Simulation summary

| crystal | space group | system | functional | remark | result | measured |
|---|---|---|---|---|---|---|
| ZnTiCl6 | R-3 | - | DFT-LDA | - | calculated smallest direct gap 1.826 eV | - |
| Te₂V₂O₉ | #43 | - | DFT (PBEsol) | - | longest distance from Te to its first shell of neighbours 1.940 Å | - |
| BiAs (bismuth arsenide) | #160 | using the BiSb cell parameters | DFT (PBEsol) | - | lowest optical phonon at the zone centre (negative if imaginary) 91.58 cm⁻¹ | - |
| Na6ZnSb2 | C2/m | - | DFT (PBEsol) | - | density of states within about 0.2 eV of the Fermi level 0.241 states/eV per atom | - |
| Ga4Se3S | P3m1 | +3.6% shear strain between [11-20] and [0001] | SevenNet-l3i5+D3(BJ) (machine-learned potential) | - | energy relative to the unstrained cell 0.559 meV/atom; shear stress 0.211 GPa | - |
| CdAs2O6 | P-31m | +3% biaxial strain in the (0001) plane, other dimensions held | PET-OMAD-S (machine-learned potential) | - | energy relative to the unstrained cell 26.50 meV/atom; mean in-plane stress, positive in tension 11.73 GPa | - |
| SnSi₂O₆ | #21 | - | r2SCAN meta-GGA | - | mean electron effective mass 0.62 electron masses | - |
| ordered Sn₀.₂₅Ge₀.₂₅Si₀.₅O₂ | #44 | -2% (010) biaxial strain | HSE06 hybrid DFT | - | calculated band gap 5.2 eV | - |
| cubic perovskite calcium titanate | - | under 3 GPa | rigid-ion Morse (force field) | - | volume 11 Å³ per atom | CaTiO3 (Pnma) at ambient pressure: volume 11.18 Å³/atom (298 K, diffraction) |
| ordered SrHf₀.₅Ti₀.₅O₃ | #38 | - | MACE-MPA-0 (machine-learned potential) | - | volume 13 Å³ per atom | - |
| TaZrTi₂Si₄ | #47 | - | DFT (PBE) | doubtful: it includes the strain energy of another functional's geometry | formation energy -0.4 eV per atom | - |
| MoAg | #65 | - | MACE-MPA-0 (machine-learned potential) | - | shear modulus (Hill average) 45.67 GPa; Young's modulus (Hill average) 126.5 GPa | - |